According to DFT (r2SCAN), the Au₃Sb₄Sm₃ (1 1 1) surface (I4̄3d, cubic) has a surface formation energy of 1.0 J m⁻².
At the r2SCAN+rVV10 level, the cubic double perovskite AlO₆SbSr₂ (1 0 0) surface (remark: from the mean of two faces 1.9 eV apart; about 0.3 eV more on a face of like energy) shows a semilocal electron affinity χ = E_vac − EC of 1.97 eV and a VBM depth below vacuum (semi-local functional) of 5.15 eV.
As measured, Ca5In2Sb6 (Pbam) has a band gap of 0.64 eV (orthorhombic). At the HSE06+D3 level, Ca₅In₂Sb₆ (Pbam, orthorhombic) shows a calculated E_gap of 0.6 eV.
According to hybrid DFT (HSE06), Al₃Hf₃N (Fd3̄m, cubic) has a calculated E_gap of 0.0 eV.
At the DFT (r2SCAN) level, V2WRe (Fm-3m) shows a total magnetic moment per atom of 0.0 μB per atom.
At the DFT (r2SCAN) level, the InPd₈Sb₂ (4 0 1̄) surface (C2/m, monoclinic) shows a surface formation energy of 1.1 J m⁻².
As measured, BiClTe (P63mc) has a formation enthalpy of -165.2 kJ/mol (298 K, from decomposition vapour pressure data). At the HSE06+D3 level, BiClTe (P6₃mc, hexagonal) shows a heat of formation of -0.6 eV/atom.
As measured, InNaO6Si2 (C2/c) has a bulk modulus of 109 GPa (single crystal, single-crystal X-ray diffraction in a diamond anvil cell to 7.83 GPa). According to DFT (r2SCAN), InNaO₆Si₂ pyroxene has a bulk modulus B0 of 110 GPa.
At the r2SCAN+rVV10 level, HgCdSbCl (Pmma) shows an atomic volume of 33 A^3/atom.
At the DFT (r2SCAN) level, the (110) surface of BaPb2(SO4)3 (P1) shows a surface formation energy of 0.4 J m⁻².
According to DFT (r2SCAN), Nd(OH)2Cl (P21/m) has a crystallographic density Dx of 4.65 g cm⁻³ and an energy relative to competing phases of -56 meV atom⁻¹.
At the DFT (r2SCAN) level, As₂BaNi₃ (C2/m, monoclinic) shows an atomic volume of 18 A^3/atom.
At the DFT (PBEsol) level, GaHf₂N (P6₃/mmc, hexagonal) shows a total magnetic moment per atom of 0.0 μB per atom.
According to DFT (r2SCAN), the (11-21) surface of ThFeCo4 (P-6m2) has a surface formation energy of 1.9 J m⁻².
According to DFT (r2SCAN), Ir₇N₁₆V (P1, triclinic) has a crystallographic density Dx of 12.28 g cm⁻³, an energy relative to competing phases of 350 meV atom⁻¹, an energy of cohesion of 5.22 eV/atom and a N(EF) of 0.18 per eV per atom.
According to hybrid DFT (HSE06), AgCu₂S₄Ta (P4̄2m, tetragonal) has a calculated E_gap of 2.9 eV.
At the r2SCAN+U level, Ba7La16Cu4Pt4VO40 (C2) shows a crystallographic density Dx of 7.30 g cm⁻³ and an energy relative to competing phases of 96 meV atom⁻¹.
According to DFT (r2SCAN), Ga₂Pd₅Si (Pbam, orthorhombic) has a G-modulus of 42 GPa and a Young's modulus of 114 GPa.
According to DFT (r2SCAN), dilute-limit Bi incorporation in CuSi (Immm, orthorhombic) has a bismuth heat of solution of 1.75 eV, a dissolution energy of bismuth at saturation of 1.75 eV and a Bi impurity relaxation volume Ω_rel of 16.9 Å^3.
At the r2SCAN, from the Fermi surface level, Rh₇Sb (Fm3̄m, cubic) shows an average plasma frequency ωp of 5.61 eV.
According to r2SCAN+rVV10, a neutral vacant Bi site in BiLiTe₂ (R3̄m, rhombohedral) (Bi-rich) has a defect formation enthalpy ΔHf of 2.8 eV.
At the DFT (r2SCAN) level, CoNi₂Sc₄ (R3̄m, rhombohedral) shows a total magnetic moment per atom of 0.0 μB per atom.
According to r2SCAN+rVV10, Bi3W2SbO12 (P1) has a crystallographic density Dx of 8.98 g cm⁻³, an energy relative to competing phases of 7 meV atom⁻¹ and an energy of cohesion of 5.27 eV/atom.
According to r2SCAN+rVV10, BiIn₂Sb (I4̄2d, tetragonal) has a heat of formation of -0.1 eV/atom.
According to DFT (r2SCAN), the AsGa₁₅Mo₈O₄₈ (0 1 0) surface (Fmm2, orthorhombic) has a surface formation energy of 0.7 J m⁻².
According to hybrid DFT (HSE06), LaNdSe3 (Pnma) (remark: 4f levels left out) has a calculated min. direct gap of 1.20 eV.
According to PBE0, F₂Sn (Fm3̄m, cubic) has a total magnetic moment per atom of 0.0 μB per atom.
According to DFT (r2SCAN), dilute-limit Y incorporation in C₄MoTi₄ (I4/m, tetragonal) has an yttrium heat of solution of 0.84 eV, a dissolution energy of yttrium at saturation of 1.00 eV and an Y impurity relaxation volume Ω_rel of 10.3 Å^3.
According to DFT (r2SCAN), IrGeAs (P21/c) has a crystallographic density Dx of 11.03 g cm⁻³, an energy relative to competing phases of 6 meV atom⁻¹, an energy of cohesion of 5.03 eV/atom and a N(EF) of 0.03 per eV per atom.
At the DFT (r2SCAN) level, BaO₄SiZn (P6₃, hexagonal) shows an ε∞ (r2SCAN) of 3.01.
At the r2SCAN+rVV10 level, Al₂O₅Sn (Cmcm, orthorhombic) shows a self-trapped hole level depth of 2.67 eV and an energy gain upon hole self-trapping of 1.06 eV.
At the DFT (r2SCAN) level, a neutral vacant Sb site in PdSb₂ (Pa3̄, cubic) (Sb-rich) shows a defect formation enthalpy ΔHf of 2.0 eV.